DFT results

Formula; Symmetry; Case; measured; Functional; Remark; Mean atomic volume [Å3/atom]
EuIr2In9; P6/mmm; -; -; PBE+U; -; 25
K2MnS2; Ibam; +0.8% axial strain in the [100] direction; unstrained K2MnS2 (Ibam): volume 27.06 Å³/atom (diffraction); MACE-MPA-0+D3(BJ) (machine-learned potential); -; 27
Hf2Ag; I4/mmm; -; -; DFT (PBEsol); -; 20
antimony dioxide (SbO2); P42/mnm; -; SbO2 (Pna21): volume 12.90 Å³/atom (diffraction); SevenNet-0 (machine-learned potential); -; 14
TiBrCl; Imma; -; -; PET-OMat-S (machine-learned potential); -; 23
zinc-blende GaAs; F-43m; +4.5% uniaxial strain along [110]; unstrained GaAs (F-43m): volume 22.59 Å³/atom (diffraction); MACE-MPA-0 (machine-learned potential); -; 24
FeNi2TeO6; R3; +2% (0001) biaxial strain; -; DFT (PBE); not the ground state; 11
rock-salt gallium mononitride; Fm-3m; -; GaN (P63mc): volume 11.52 Å³/atom (diffraction); GFN1-xTB (tight binding); -; 11
Ta2NbC3; C2/m; C2/m site ordering; -; PET-OMat-S (machine-learned potential); -; 11
WSSe; P3m1; +0.75% uniaxial strain along [11-20]; -; PBE+D3(BJ); -; 19
SrGeN2; P4/nmm; -; -; AM05; -; 14
VNbO4; Cmmm; +3% axial strain in the [010] direction; -; DFT (PBE); -; 11
ordered Y3Sc0.5Al0.5N4; C2/m; -; -; PET-MAD-S 1.6+D3(BJ) (machine-learned potential); -; 13
ordered Sn0.25Si0.25Ge0.5; Pmm2; pressurized to 2 GPa; -; GFN1-xTB (tight binding); -; 25
Al2PSb; R3m; -2% biaxial strain in the (0001) plane; -; r²SCAN+rVV10; -; 24
NbMoSSe3; P3m1; +0.5% (0001) biaxial strain; -; rev-vdW-DF2; -; 21